| Compound | Space group | System | Functional | Remark | Result | expt. |
|---|---|---|---|---|---|---|
| Zr2V3Ir | P63/mmc | (10-10) surface, 8.9 Å film | r2SCAN meta-GGA | - | surface energy 2.5 J/m² | - |
| Mg2Zn4Se3Te3 | Cm | neutral Se vacancy (site 2 of 3), 36-atom cell, from the pure elements | DFT (PBEsol) | - | defect formation energy 3.5 eV | - |
| Ni$_5$Si | - | (010) slab, ~11 Å thick, outermost Ni replaced by Co | HSE06 hybrid DFT | doubtful | work function 4.1 eV | - |
| trigonal BaBi$_2$O$_6$(11-20) slab | P-31m | 11.2 Å slab | HSE06 hybrid DFT | - | electron affinity 5.4 eV | - |
| orthorhombic TaNb$_2$Mo$_3$(010) slab | Amm2 | 6.4 Å slab | r2SCAN meta-GGA | - | density of states within about 0.2 eV of the Fermi level 1.219 states/eV per atom | - |
| cubic In$_3$P$_2$O$_8$ | I-43d | Si substitutional on P, substituted fraction x = 1/8 | mTASK | - | net spin moment of the cell 1 μB; largest spin moment on one atom 0.065 μB | - |
| Rh2Ni2AsP | P4mm | Ir substituting for Rh (next to 1 P), 1 in 8 | vdW-DF-C09 | doubtful: it includes the strain energy of another functional's geometry | substitution energy 0.9 eV | - |
| BaSrPtZn | R3m | (11-20) surface, 4.4 Å film | DFT (PBEsol) | - | density of states within about 0.2 eV of the Fermi level 0.368 states/eV per atom | - |
| Li2O | P42/mnm | (101) surface, 10.0 Å film | r2SCAN+D4 | - | electron affinity 0.8 eV | - |
| Ta2VC2 | - | (11-20) film, about 9 Å thick (on the ordered crystal's own axes), with Nb for the outermost Ta | r2SCAN meta-GGA | doubtful: the cells may be in different spin or electronic states, so their differences needn't come from the stated change | work function 3.6 eV | - |
| trigonal TaVN(11-20) slab | P3m1 | 7.5 Å slab | DFT (PBEsol) | - | work function 3.7 eV | - |
| orthorhombic Cs$_2$PtSSe | Imm2 | neutral Pt vacancy, 35-atom supercell | r2SCAN meta-GGA | doubtful: the moment doesn't fit the electron count, so bands are partly filled on this k-mesh | calculated widest gap near the Fermi level 1.431 eV; calculated gap between filled and empty levels 0.000 eV | - |
| wurtzite-stannite copper cadmium germanium sulfide | - | Hg substitutional on Cd, 12.5% Hg doping | DD-r2SCANH+SOC | doubtful: differences from other cells or methods may come from unequal k-meshes, smearings or other settings | calculated widest gap near the Fermi level 1.710 eV; calculated gap between filled and empty levels 1.710 eV | undoped Cu2CdGeS4 (orthorhombic wurtzite-like, Pmn21): band gap 2.05 eV (quoted from earlier experiment) |
| TaRh4 | I4/mmm | - | PET-OMat-S (machine-learned potential) | - | volume 15 Å³ per atom | - |
| tetragonal CaCuPtGe$_2$ | I-4m2 | - | DFT (PBEsol) | - | bulk modulus 98 GPa | - |
| HgZn4S4Se | Imm2 | (100) surface, 7.8 Å film | HSE06 hybrid DFT | - | calculated smallest direct gap 2.488 eV | - |